Simulation summary

Within HSE06 hybrid DFT, trigonal Nb₆Ti₇Li₂O₃₀ (No. 143) is found to have a volume per atom of 12 Å³/atom. Experiment gives unstrained Mg3N2 (anti-bixbyite, Ia-3) a band gap of 2.8 eV. Within r²SCANh, Mg3N2 (P-3m1) (+1.5% biaxial strain in the (11-20) plane) is found to have a calculated min. direct gap of 2.849 eV. rhombohedral GaIn₃N₄ (No. 166) (at 7.5 GPa) was studied in HSE06 hybrid DFT, where its unit cell dimension a equals 3.172 Å, its lattice parameter c equals 31.18 Å, its D_calc equals 8.621 g/cm³, its average nearest-neighbour interatomic distance equals 2.229 Å, its shortest bond length from N to its first coordination sphere equals 2.160 Å and its first-shell N bond distance (max.) equals 2.285 Å. Within r2SCAN meta-GGA, Mg6Pd8SbAs (P2/m) is found to have a volume per atom of 16 Å³/atom. Cd3Be5Te8 (R3m) was studied in DFT (PBEsol), where its volume per atom equals 26 Å³/atom. Within r²SCAN-L, hexagonal BiSc₂Sb (No. 187) (remark: doubtful: it includes the strain energy of another functional's geometry) is found to have a configurational energy relative to the ordered P3m1 structure containing 25% unlike pairs of 0.097 meV per atom. cubic C₁₂O₁₂Ru₄S₄ (No. 217) was studied in HSE06 hybrid DFT, where its calculated min. direct gap equals 3.601 eV. Within r2SCAN meta-GGA, monoclinic VO₂ (No. 12) (on the lattice of MnO2) is found to have a D(E) averaged from about 0.2 eV below to about 0.2 eV above EF of 0.364 states/eV per atom, a spin polarization near EF of 100 % and a maximum spin magnetic moment on a single atom of 1.148 μ_B. cubic SnAuPd (No. 216) was studied in r2SCAN meta-GGA, where its volume per atom equals 21 Å³/atom. monoclinic Cr₃WP₆Sb₂ (No. 8) was studied in HSE06 hybrid DFT (remark: doubtful), where its calculated bandgap equals 0.2 eV. trigonal BiRu₂O₆ (No. 162) (+3% biaxial strain in the (0001) plane, other dimensions held) was studied in OFR2, where its E_strain equals 26.14 meV per atom and its mean in-plane normal stress in the tension-positive convention equals 10.83 GPa. monoclinic RuKO₃ (No. 14) (+1% biaxial strain in the (001) plane) was studied in r2SCAN meta-GGA (remark: doubtful: two programs disagree under PBEsol), where its magnetic moment per atom equals 0.2 μB per atom. Within rVV10, monoclinic C₄HN₅ (No. 14) (at 4 GPa) is found to have a calculated bandgap of 3.6 eV. Within r2SCAN meta-GGA, anosovite-type Ta₃N₅ (+6.75% shear strain between [001] and [010]) is found to have an E_strain of 22.67 meV per atom and a shear component of the stress tensor of 8.300 GPa. Within HSE06 hybrid DFT, hexagonal NiRhCo₄ (No. 187) is found to have a volume per atom of 12 Å³/atom. hexagonal LiNaB₂C₂ (No. 187) (+3% uniaxial strain along [0001]) was studied in AM05, where its calculated bandgap equals 0.5 eV. Within LDA (VWN), orthorhombic Ga₆Cr₆Mn (No. 71) is found to have a magnetic moment per atom of 0.3 μB per atom. Within r2SCAN meta-GGA, Fe5Ni6Ge (Immm) is found to have a formation energy per atom of -0.1 eV atom⁻¹. Within TPSS, rhombohedral Sn₂Pd₃Ag₃ (No. 160) (remark: doubtful: it includes the strain energy of another functional's geometry) is found to have a formation energy per atom of -0.3 eV atom⁻¹. tetragonal Cu₆MnCr (No. 123) was studied in GAM (remark: not the ground state; doubtful: it includes the strain energy of another functional's geometry), where its formation energy per atom equals 0.1 eV atom⁻¹. orthorhombic CTe₂ (No. 64) (at 0.5 GPa) was studied in HSE06+D3, where its calculated min. direct gap equals 1.225 eV. CsNa2SbSe4 (I-42m) (-0.8% uniaxial strain along [100]) was studied in HSE06 hybrid DFT, where its calculated bandgap equals 2.7 eV. NbPd2Au (R-3m) was studied in PET-MAD-S 1.6 (machine-learned potential), where its C44 equals 34.58 GPa, its Poisson's ratio νH in the Hill approximation equals 0.442, its longitudinal acoustic velocity (polycrystalline average) equals 3.619 km/s, its S-wave velocity of the polycrystalline material equals 1.170 km/s and its ΘD (elastic) equals 155.6 K. orthorhombic NbZr₃HfN₅ (No. 44) (+4.5% shear strain between [001] and [010]) was studied in DFT (PBEsol), where its calculated bandgap equals 0.0 eV. rhombohedral In₅AsSb₄ (No. 166) (at 4 GPa) was studied in DFT (PBEsol), where its D(E) averaged from about 0.2 eV below to about 0.2 eV above EF equals 0.579 states/eV per atom. Within MACE-MPA-0+D3(BJ) (machine-learned potential), trigonal Pd₂TiO₆ (No. 162) is found to have a softest optical mode frequency at q = 0 (negative if unstable) of 168.4 1/cm. rhombohedral Zn₄CdMg₂O₇ (No. 160) was studied in DFT (PBEsol), where its calculated bandgap equals 0.5 eV. Al7P2As3Bi2 (R3m) (+1.6% biaxial strain in the (0001) plane) was studied in r2SCAN meta-GGA, where its unit cell dimension a equals 4.162 Å, its lattice parameter c equals 70.20 Å, its D_calc equals 4.227 g/cm³, its average nearest-neighbour interatomic distance equals 2.478 Å, its shortest bond length from P to its first coordination sphere equals 2.369 Å and its first-shell P bond distance (max.) equals 2.495 Å. Measurements on BiAuSr (P63/mmc) find a volume of 28.80 Å³/atom (diffraction). Within DFT (PBEsol), hexagonal BiAuSr (No. 194) is found to have a volume per atom of 29 Å³/atom. Within r2SCAN meta-GGA, NiAg3InBi (P3m1) is found to have a D(E) averaged from about 0.2 eV below to about 0.2 eV above EF of 0.392 states/eV per atom. NaHSe (P4mm) was studied in optB88-vdW, where its volume per atom equals 25 Å³/atom. Within HSE06+D3, orthorhombic C₂H₂N₂O (No. 62) (at 2 GPa) is found to have a volume per atom of 10 Å³/atom.